Simulation summary

Formula, Space group, System, measured, Functional, Remark, net spin moment [Bohr magnetons per atom]
Fe3Ni2, "C2/m, No. 12", "uniaxial ε_[001] = -2.25%, ε⊥ = 0", "unstrained Fe0.6Ni0.4 (alloy, Fm-3m): saturation moment per atom 1.78 μB (magnetisation)", DFT-PBE, -, 1.78
MnSe2, Fd-3m, on the lattice of MnS2, "MnSe2 (P-3m1): saturation moment per atom 1.3 μB (monolayer, film, approximate, MBE-grown on GaSe-seeded GaAs)", hybrid DFT (HSE06), -, 1.02
iron platinum, "Pm-3m, No. 221", -, FePt (P4/mmm): saturation moment per atom 1.7 μB (magnetization), DFT-PBE, not the ground state, 1.73
EuRu2BP, "Cmcm, No. 63", -, -, PBE+U, -, 1.36
CsRb3Co2O5, "C2/c, No. 15", -, -, PBE+U, -, 0.00
Mn4Co3AgO12, "R-3, No. 148", -, -, PBE+U, -, 1.00
CrCuSeTe, "P3m1, No. 156", -0.8% uniaxial deformation along [0001], -, DFT (LDA), -, 0.76
Ag2MnSnS4, "I-42m, No. 121", -1% biaxial strain parallel to (001), -, DFT-PBEsol, -, 0.62